{"formula": "Au7InGa3Rh3O14", "sg": "P63, #173", "xc": "DFT-r2SCAN", "atomic volume [Å3/atom]": 12.7}
{"formula": "ZnGaPS", "sg": "P3m1, #156", "xc": "DFT-HSE06", "calculated Eg^dir [eV]": 1.90, "calculated E_gap with SO coupling [eV]": 1.87}
{"formula": "Sr2RhMoO6", "sg": "I4/m, #87", "xc": "r2SCAN+U", "bulk modulus B [GPa]": 181}
{"formula": "Cd2Ni3O8", "sg": "C2/m", "case": "temperature: 600, bands: hse06, carriers: holes, doping: 19", "xc": "strained cells' levels (r2SCAN, without spin-orbit coupling)", "hole deformation potential Ξh [eV]": 1.6}
{"formula": "K3Ni2SbO6", "sg": "P63/mcm, #193", "xc": "DFT-HSE06", "maximum phonon frequency ω_max at Γ (HSE06, no NAC) [1/cm]": 633, "HSE06-calculated scattering efficiency S of the strongest Raman band above 50 cm⁻¹ [10⁻⁹ per cm and steradian]": 112.0, "HSE06 differential Raman cross section per unit volume summed over all non-LO lines above 50 cm⁻¹ [10⁻⁹ per cm and steradian]": 143.9, "area of the most intense Raman band as a percentage of the total spectral area (HSE06) [%]": 78, "position of the strongest Raman peak (HSE06) [1/cm]": 629}
{"formula": "KBaYWO6", "sg": "F-43m", "case": "temperature: 900, bands: hse06, carriers: electrons, doping: 19", "xc": "strained cells' levels (r2SCAN, without spin-orbit coupling)", "conduction-band deformation potential [eV]": 0.5}
{"formula": "CdGe6Te7", "sg": "R3m", "xc": "r2SCAN+rVV10", "atomic volume [Å3/atom]": 27.9}
{"formula": "Nb2BSe", "sg": "P63/mmc", "xc": "DFT-PBEsol", "total magnetic moment per atom [Bohr magnetons per atom]": 0.00}
{"formula": "Mn6Al5Si6", "sg": "I4mm", "xc": "r2SCAN+rVV10", "highest magnetic moment on any atom [μB]": 1.92, "volume magnetization μ0M [T]": 0.06, "magnetic energy difference ΔE = E_other − EFM (lowest-energy other order) [meV per magnetic atom]": 45}
{"formula": "Cu2TiSe3", "sg": "C222, #21", "case": "temperature: 300", "xc": "derived from AMSET without the carriers' screening of phonons (r2SCAN's bands fitted to HSE06's, with spin-orbit coupling), and from the phonons' Boltzmann equation (r2SCAN+rVV10)", "dimensionless figure of merit at 600 K, optimized over hole concentration, with the phonon thermal conductivity scaled from 300 K": 0.63}
{"formula": "HgBe4I10", "sg": "I-4, #82", "xc": "DFT-r2SCAN", "formation energy [eV atom⁻¹]": -0.59}
{"formula": "BaLaFeO4", "sg": "I4mm, #107", "xc": "r2SCAN+U", "atomic volume [Å3/atom]": 14.5}
{"formula": "LiCu4B10C10N10I5", "sg": "Pm", "xc": "r2SCAN+rVV10", "formation energy [eV atom⁻¹]": -0.78}
{"formula": "Na3BiSb2Se6", "sg": "P-1", "case": "(10-1) surface", "xc": "DFT-r2SCAN", "specific surface energy [J/m²]": 0.26}
{"formula": "kusachiite (Bi2CuO4)", "xc": "r2SCAN+U", "atomic volume [Å3/atom]": 15.1, "experimental value": "volume = 15.04 Å³/atom (diffraction)"}
{"formula": "VMnCo4Ge2", "sg": "I41/amd, #141", "xc": "DFT-r2SCAN", "formation energy [eV atom⁻¹]": -0.28}
{"formula": "MoAlGe", "sg": "P3212, #153", "xc": "DFT-r2SCAN", "calculated energy gap [eV]": 0.00}
{"formula": "Ga2SiAs", "sg": "P-4m2", "xc": "DFT-r2SCAN", "transport spin polarisation Pt (negative for minority spin) [%]": 0.00, "lowest plasma frequency ωp along any direction [eV]": 3.50, "largest principal plasma frequency [eV]": 4.96, "resistivity × mean free path (ρλ) [10⁻¹⁶ Ω m²]": 19.4, "ρλ along the best axis [10⁻¹⁶ Ω m²]": 16.8, "ρ0λ along the worst transport axis [10⁻¹⁶ Ω m²]": 28.1}
{"formula": "HgSO4", "sg": "Pmn21, #31", "xc": "r2SCAN+rVV10", "formation energy [eV atom⁻¹]": -1.19, "experimental value": "formation enthalpy = -707.4 kJ/mol (powder, standard thermochemical table)"}
{"formula": "Fr4SeCl2", "sg": "Cmmm, #65", "xc": "r2SCAN+rVV10", "pressure derivative of the average refractive index (dn/dP) [10⁻³ per GPa]": 109.19, "maximum stress-optic coefficient [per TPa]": 62.13, "largest Brillouin scattering figure of merit n⁷p²/ρv [10⁻⁹ m² s/kg]": 1065}
{"formula": "VFe2Al3(11-22) surface", "sg": "P-3m1, #164", "xc": "DFT-r2SCAN", "work function φ [eV]": 4.32}
{"formula": "Sc3Ni2AuSnSb2(11-21) surface", "sg": "P3m1, #156", "case": "nonmagnetic calculation", "xc": "DFT-r2SCAN", "specific surface energy [J/m²]": 1.46}
{"formula": "PbWO4-III", "case": "temperature: 300", "xc": "DFT-r2SCAN", "r2SCAN-BTE phonon thermal conductivity at 300 K, maximised over all directions [W/m·K]": 0.93, "κL (avg., isotopically pure, 300 K, r2SCAN-BTE) [W/m·K]": 0.77, "four-phonon contribution to the total scattering rate of heat-carrying phonons at 300 K (BTE, r2SCAN) [%]": 15.1, "phonon mean-free-path at a normalised accumulated thermal conductivity of 0.5 at 300 K (Peierls–Boltzmann equation, r²SCAN) [nm]": 1.2, "aa component of the lattice thermal conductivity tensor at 300 K (BTE with r2SCAN force constants) [W/m·K]": 0.58, "r2SCAN lattice thermal conductivity κL in the b direction at 300 K from the phonon Boltzmann equation [W/m·K]": 0.93}
{"formula": "AgCuIn2Te4", "sg": "I-4, #82", "case": "temperature: 300", "xc": "Boltzmann equation in PET-MAD, on a structure that the potential relaxed and DFT didn't", "MLIP-BTE fraction of phonon thermal conductivity arising from intermode tunneling at 300 K [%]": 2.52, "4-phonon scattering normalised by total scattering for heat-transporting modes at 300 K (phonon Boltzmann equation, MLFF) [%]": 23.5, "cutoff MFP giving half of the total lattice thermal conductivity at 300 K by the BTE with a machine-learned force field [nm]": 97.6, "κ_lat (a axis, 300 K, MLIP-BTE) [W/m·K]": 3.25, "phononic thermal conductivity κph parallel to the crystallographic b axis at 300 K from the BTE with a machine learning potential (MLP) [W/m·K]": 3.25, "c-axis κ_lat at 300 K from Boltzmann transport with a machine-learned force field [W/m·K]": 3.16}
{"formula": "BiAuO2", "sg": "P21/m, #11", "xc": "r2SCAN with the gap of HSE06, with independent particles", "max. principal RI (λ = 633 nm)": 2.87}
{"formula": "Ba4Al6WO16(110) surface", "sg": "I-4m2, #119", "xc": "DFT-r2SCAN", "remark": "may be polar", "specific surface energy [J/m²]": 1.19}
{"formula": "Ni2Al3Ge", "sg": "Pn-3m, #224", "xc": "DFT-r2SCAN", "median-to-maximum ratio of the plasma frequencies along the three principal axes": 1, "flat-surface absorptance averaged over the solar spectrum [%]": 31, "visible light transmittance of a film 10 nm thick [%]": 31, "localised surface plasmon Q factor (−ε1/ε2) for 633 nm light": 0.00, "R at 633 nm [%]": 42, "polarization contrast in reflectance at 633 nm [points]": 0}
{"formula": "Li5B4", "sg": "P-3m1", "xc": "DFT-r2SCAN", "bulk modulus B [GPa]": 33}
{"formula": "NaGaTe2", "sg": "I-42d", "xc": "r2SCAN+rVV10", "formation energy [eV atom⁻¹]": -0.69}
{"formula": "Rb3Ba4AgHf2Zr2Nb4O24", "sg": "Cmm2, #35", "case": "temperature: 300", "xc": "Boltzmann equation in r2SCAN", "isotropic average of the lattice thermal conductivity at 300 K at the r2SCAN level [W/m·K]": 3.21, "lowest directional κL at 300 K (r2SCAN, phonon BTE) [W/m·K]": 3.13, "r2SCAN Boltzmann-transport lattice thermal conductivity anisotropy (highest/lowest direction) at 300 K": 1.07, "mode-averaged phonon linewidth normalized by frequency at 300 K with the r2SCAN meta-GGA [%]": 3.3}
{"formula": "PtAu4", "sg": "I4/m, #87", "xc": "DFT-r2SCAN", "electrical resistivity of a square nanowire 8 nm wide at 300 K (r2SCAN) [μΩ cm]": 16.2}
{"formula": "Pt16Sn16S15", "sg": "R3, #146", "xc": "DFT-HSE06", "calculated energy gap [eV]": 0.68}